Calculated properties

TM run on ScRhPt2 [P4/mmm, No. 123] finished: average volume per atom = 15.2 Å³/atom
r²SCAN run on Ag2GeSe2Te [Cmc21] finished: average volume per atom = 27.6 Å³/atom
r²SCAN+rVV10 run on Cd2MnI5Cl [Cm, No. 8], -3% [100] uniaxial strain finished: average volume per atom = 33.3 Å³/atom
HSE run on ScNaSSe [R3m] finished: average volume per atom = 24.0 Å³/atom
HSE run on anti-ThCr2Si2-type La2BiO2 finished: average volume per atom = 23.5 Å³/atom
GGA-PBEsol run on Co2NiSn3 [C2/m, No. 12] finished: average volume per atom = 15.8 Å³/atom
PET-MAD-S 1.6 (machine-learned potential) run on Pd6AgAu3Sb2 [Cm, No. 8] finished: average volume per atom = 17.0 Å³/atom
r²SCAN run on NaIF6 [R-3, No. 148] finished: average volume per atom = 15.9 Å³/atom
PET-OMAD-S (machine-learned potential) run on ZrAgGa2 [P4/mmm, No. 123] finished: average volume per atom = 17.1 Å³/atom
SevenNet-0 (machine-learned potential) run on PdGe [P213] finished: average volume per atom = 16.3 Å³/atom; vs experiment: PdGe (Pnma): volume = 15.75 Å³/atom (diffraction)
GGA-PBEsol run on Sc2TiS4 [Cmmm] finished: average volume per atom = 18.4 Å³/atom
GGA-PBEsol run on CuAlC4N4 [P-43m, No. 215] finished: average volume per atom = 19.6 Å³/atom
PET-OMat-S (machine-learned potential) run on WIr2Rh [Cmcm] finished: average volume per atom = 14.6 Å³/atom
PET-OMat-S (machine-learned potential) run on LaCoIrGe2 [I-4m2, No. 119] finished: average volume per atom = 18.2 Å³/atom
GGA-PBEsol run on Mg4SSe2Te [P-4m2, No. 115], -0.8% [110] uniaxial strain finished: average volume per atom = 26.8 Å³/atom
PET-OMat-S (machine-learned potential) run on Ba2GeTe4 [P21/m] finished: average volume per atom = 39.6 Å³/atom
PET-MAD-S 1.6 (machine-learned potential) run on Rb2N2F [C2/m, No. 12] finished: average volume per atom = 21.5 Å³/atom
GGA-PBEsol run on Cd5HgTe6 [P31m] finished: average volume per atom = 34.2 Å³/atom
PET-OMat-S+D3(BJ) (machine-learned potential) run on CsZnP [P63/mmc, No. 194] finished: average volume per atom = 28.0 Å³/atom
GGA-PBEsol run on LaAlTa2O8 [Imm2] finished: average volume per atom = 13.0 Å³/atom
LDA run on LaYO3 [C2/m, No. 12] finished: average volume per atom = 14.3 Å³/atom
r²SCAN+D3(BJ) run on rocksalt HgO [Fm-3m, No. 225] (remark: doubtful: two programs disagree under rev-vdW-DF2) finished: average volume per atom = 14.3 Å³/atom; vs experiment: HgO (Imm2): volume = 16.13 Å³/atom (diffraction)
PBEsol0 run on AgBiO2 [C2/m] finished: average volume per atom = 18.0 Å³/atom
PBEsol+D3(BJ) run on antifluorite K2Se [Fm-3m, No. 225] finished: average volume per atom = 34.8 Å³/atom; vs experiment: volume = 37.69 Å³/atom (diffraction)
MS-PBEl run on MgMoRu2 [P4/mmm, No. 123] finished: average volume per atom = 14.9 Å³/atom
r²SCAN run on Cd2Hg3S3Se2 [Imm2, No. 44], +2.4% biaxial strain parallel to (001) finished: average volume per atom = 27.4 Å³/atom
r²SCAN run on BaZnF5 [C2/c, No. 15] finished: average volume per atom = 17.7 Å³/atom
GGA-PBEsol run on In2Al3Sb5 [R3m, No. 160] finished: average volume per atom = 31.2 Å³/atom
GFN1-xTB (tight binding) run on SnGeSi6 [Pmm2] finished: average volume per atom = 23.3 Å³/atom
LDA run on SiGe [Fmmm], at 3 GPa finished: average volume per atom = 21.4 Å³/atom
r²SCAN run on Cs2TeBr6 [I4/mmm, No. 139] finished: average volume per atom = 37.6 Å³/atom; vs experiment: Cs2TeBr6 (Fm-3m): volume = 35.85 Å³/atom (diffraction)
r²SCAN-L run on MgSc3C [Pm-3m, No. 221] finished: average volume per atom = 19.4 Å³/atom